Computed values

Within HISS, the (100) surface of Mg4AgCu (I422) (16.2 Å film) is found to have a computed band gap of 0.00 eV. Within HSE06, a (11-20) film of Y2PtTe (about 12 Å thick (on the ordered crystal's own axes), with Pd for the outermost Pt) is found to have a computed band gap of 0.00 eV. Within PBEsol, Pd6Ca2Sb3 (P-62m) is found to have a computed band gap of 0.00 eV. Within rVV10, zirconium trisulfide (P2_1/m) is found to have a computed band gap of 1.16 eV. In the lab, ZrS3 (P21/m) shows a band gap of 1.91 eV.